Simulation summary

DFT (PBEsol) gives a sheet of Mo2SSe3 (Pmn21) (2 layers) a computed E_g (direct) of 1.309 eV.
HSE06 hybrid DFT gives a TaVO5(0 1 0) slab (#11) (slab thickness = 7.4 Å) a computed E_g (direct) of 3.189 eV.
PBE0@PBE predicts that CdBiO2Cl (P21/m) has a computed E_g (direct) of 4.915 eV.
DFT (PBEsol) gives ordered AlP0.4As0.6 (#119) a computed E_g (direct) of 1.418 eV.
DFT (PBEsol) predicts that a (0 1 0)-oriented surface of lautite (CuAsS) (slab thickness = 5.6 Å) has a computed E_g (direct) of 0.877 eV.
HSE06@PBE gives a two-dimensional (2D) nanosheet of BiSbSeTe2 (#160) (2-layer) a computed E_g (direct) of 0.734 eV.
HSE06 hybrid DFT gives a two-dimensional (2D) nanosheet of BN (boron nitride) (#187) (3-layer) a computed E_g (direct) of 5.947 eV. Experimentally, BN (hexagonal (layered), P63/mmc) has a smallest direct gap of 6.42 eV (film, 300 K, photocurrent excitation spectroscopy).
HSE06 hybrid DFT predicts that SnPb2SeTe2 (P-3m1) has a computed E_g (direct) of 0.608 eV.
LDA (VWN) gives a two-dimensional (2D) nanosheet of Sb2S3 (antimony trisulfide) (#166) (2-layer) a computed E_g (direct) of 0.422 eV. When bulk Sb2S3 (Pnma) is measured, the smallest direct gap is 1.72 eV (single crystal, optical absorption).
DFT (PBE) gives a two-dimensional (2D) nanosheet of PbO (lead(II) oxide) (#31) (4-layer) a computed E_g (direct) of 1.923 eV. Experiment gives bulk PbO (P4/nmm) a smallest direct gap of 2.84 eV (300 K, optical absorption).
rev-vdW-DF2 predicts that a two-dimensional (2D) nanosheet of WS3 (tungsten trisulfide) (#130) (1L) has a computed E_g (direct) of 1.060 eV.
vdW-DF-cx gives a sheet of SnPtSSe3 (Pm) (1 layer) a computed E_g (direct) of 1.239 eV.
DFT (PBE) predicts that a MgHg2Te3(1 0 0) slab (#119) (slab thickness = 6.9 Å) has a computed E_g (direct) of 1.038 eV.
DFT (PBEsol) predicts that a Cd2ZnS2Se(1 0 0) slab (#44) (slab thickness = 4.1 Å) has a computed E_g (direct) of 2.162 eV.
HSE06 hybrid DFT gives AgScS2 (#160) a computed E_g (direct) of 3.085 eV.
HSE06 hybrid DFT predicts that an In2AlP2As(1 0 0) slab (#44) (slab thickness = 8.3 Å) has a computed E_g (direct) of 2.217 eV.
HSE06 hybrid DFT predicts that the (100) surface of AlNO4 (P21) (11.6 Å film) has a computed E_g (direct) of 3.797 eV.
LAK gives an Ag2GeS3(1 0 0) slab (#36) (slab thickness = 11.7 Å) a computed E_g (direct) of 1.706 eV. Experimentally, bulk Ag2GeS3 (Cmc21) has a smallest direct gap of 2.13 eV (powder, UV-vis diffuse reflectance).
r2SCAN meta-GGA gives Ta2O5 (Cmmm) a computed E_g (direct) of 3.261 eV. In experiments on Ta2O5 (Amm2), the band gap is 4.0 eV (powder, diffuse reflectance).
PBE+D3(BJ) gives Janus SnSSe (P3m1) a computed E_g (direct) of 1.146 eV.
DFT (PBE) gives a (0 0 1)-oriented surface of KF (potassium fluoride) (#225) (slab thickness = 10.8 Å) a computed E_g (direct) of 5.152 eV. As measured, bulk KF (rock-salt, Fm-3m) has a band gap of 11.0 eV (approximate).
DFT (PBEsol) gives the (010) surface of MgTa2O6 (Pmn21) (11.0 Å film) a computed E_g (direct) of 3.622 eV. In experiments on bulk MgTa2O6 (P42/mnm), the band gap is 4.28 eV (absorption edge in optical transmission).
HSE06@PBE predicts that a two-dimensional (2D) nanosheet of ordered In0.5Ga0.5Se (#164) (4-layer) has a computed E_g (direct) of 1.363 eV.
HSE06@PBE predicts that the (100) surface of stishovite (SiO2) (P42/mnm) (6.4 Å film) has a computed E_g (direct) of 6.498 eV. As measured, bulk SiO2 (P42/mnm) has an optical gap of 8.75 eV (single crystal, 290 K, optical absorption threshold).